First-principles data

crystal, symmetry, case, measured, functional, remark, result
HfPdCuGa, F-43m, -, -, r²SCAN, -, cell length a 6.272 Å; density 11.26 g/cm³; mean nearest-neighbor separation 2.716 Å
monoclinic TaAu5, "C2/m, monoclinic", at 6 GPa, -, r²SCAN, without LO-TO splitting, highest optical phonon frequency at Γ 169 cm⁻¹
Mg5ZnO6, P4/mmm, -, -, vdW-DF2, -, computed min. direct gap 3.221 eV
Na2ZnGeSe4, Pc, -, -, r²SCAN, doubtful, harmonic mean of the directional hole effective masses 0.678 m_0
monoclinic Cu2In2S3Te, "C2, monoclinic", +1.2% shear strain between [100] and [010], -, PET-MAD-S 1.6+D3(BJ) (machine-learned potential), without LO-TO splitting, highest optical phonon frequency at Γ 311 cm⁻¹
monoclinic Rb2KTlI4, "P2/m, monoclinic", +1.2% uniaxial strain along [100], -, HSE, -, computed min. direct gap 4.308 eV
monoclinic Ta2SiGe, "P2/m, monoclinic", -, -, HSE, -, lowest zone-centre optic mode frequency (negative when imaginary) -91.64 cm⁻¹
tetragonal TiZn2Si, "P4/mmm, tetragonal", +2% biaxial strain in the (001) plane, -, r²SCAN, -, lowest zone-centre optic mode frequency (negative when imaginary) 151.6 cm⁻¹
tetragonal TmBi2S4Br, "P4/mmm, tetragonal", -, -, mBEEF, -, formation energy -0.82 eV per atom
tetragonal Cd2GeSe4, "I-4, tetragonal", -, -, HSE, -, computed E_gap 1.93 eV
orthorhombic Ta2TiW5, "Pmm2, orthorhombic", -, -, HSE, -, V/N 16.6 Å^3/atom
cubic Mn3Si (trimanganese silicide), "Fm-3m, cubic", "-3.6% uniaxial strain along [001], other dimensions held", -, r²SCAN, doubtful, lowest zone-centre optic mode frequency (negative when imaginary) 289.1 cm⁻¹
rhombohedral Ca2Pt3Ag, "R-3m, rhombohedral", -, -, optB86b-vdW, -, formation energy -0.78 eV per atom
tetragonal SrNi2In2, "I4/mmm, tetragonal", -, -, PET-OMat-S (machine-learned potential), -, K_0 67 GPa
tetragonal B2PAs, "P-4m2, tetragonal", at 8 GPa, -, AM05, -, V/N 12.0 Å^3/atom
HfTi2, P6/mmm, -, -, r²SCAN, -, "lowest zone-centre optic mode frequency (negative when imaginary) 140.1 cm⁻¹; ρ_ab (phonon-limited, 300 K) 51.41 uOhm cm; phonon resistivity ρ_ph parallel to c at T = 300 K 63.43 uOhm cm; electron MFP at 300 K 3.923 nm"
tetragonal Sr2GaO4, "I4/mmm, tetragonal", on the lattice of Sr2AlO4, -, r²SCAN, "doubtful: the average over energy may be far from the value at the Fermi level itself, and can even change the other way", density of states N(E) averaged over approximately E_F ± 0.2 eV 1.348 states/eV per atom
hexagonal CaRh3SiGe, "P-6m2, hexagonal", -, -, PET-OMAD-S (machine-learned potential), -, V/N 16.3 Å^3/atom
orthorhombic CsBrF2, "Pnnm, orthorhombic", "+1.5% biaxial strain in the (010) plane, other dimensions held", -, r²SCAN, without LO-TO splitting, highest optical phonon frequency at Γ 448 cm⁻¹
ZnSc2In, Cmcm, -, -, HSE, without LO-TO splitting, highest optical phonon frequency at Γ 266 cm⁻¹
cubic ScMnCuPt, "F-43m, cubic", -, -, GGA-PBEsol, -, K_0 137 GPa
cubic TiTaW2, "F-43m, cubic", -, -, EAM (force field), -, K_0 204 GPa
rhombohedral NaScAg2Cl6, "R3, rhombohedral", +1.5% biaxial strain in the (0001) plane, -, LDA, -, V/N 22.3 Å^3/atom
rhombohedral BaPd2Ge, "R-3m, rhombohedral", -, -, GGA-PBEsol, -, K_0 67 GPa
rhombohedral NaAg2InCl6, "R3, rhombohedral", -1.5% biaxial strain in the (0001) plane, -, HSE, -, computed E_gap 3.34 eV
zinc blende germanium carbide, -, -, -, GFN1-xTB (tight binding), -, enthalpy of mixing ΔH_mix with respect to pure Fd-3m germanium and Fd-3m carbon 1050 meV/atom
rhombohedral Pb2Sn2S3Se, "R-3m, rhombohedral", -3% uniaxial strain along [0001], -, GGA-PBEsol, -, lowest zone-centre optic mode frequency (negative when imaginary) 34.97 cm⁻¹
Sn2As2Te5, P-3m1, -1% biaxial strain in the (0001) plane, -, revPBE0, doubtful, computed min. direct gap 0.802 eV
half-Heusler titanium cobalt antimonide, -, -, "highest zone-centre phonon = 264 cm⁻¹ (half-Heusler, 300 K, Raman spectroscopy)", GGA-PBEsol, without LO-TO splitting, highest optical phonon frequency at Γ 264 cm⁻¹
ZnMgPtSb, F-43m, -, -, HSE, -, formation energy -0.26 eV per atom
monoclinic Ti2Nb2N3, "C2/m, monoclinic", -, -, MACE-MPA-0 (machine-learned potential), -, K_0 245 GPa
rhombohedral In3AlBi4, "R3m, rhombohedral", -, -, r²SCAN, -, density of states N(E) averaged over approximately E_F ± 0.2 eV 0.045 states/eV per atom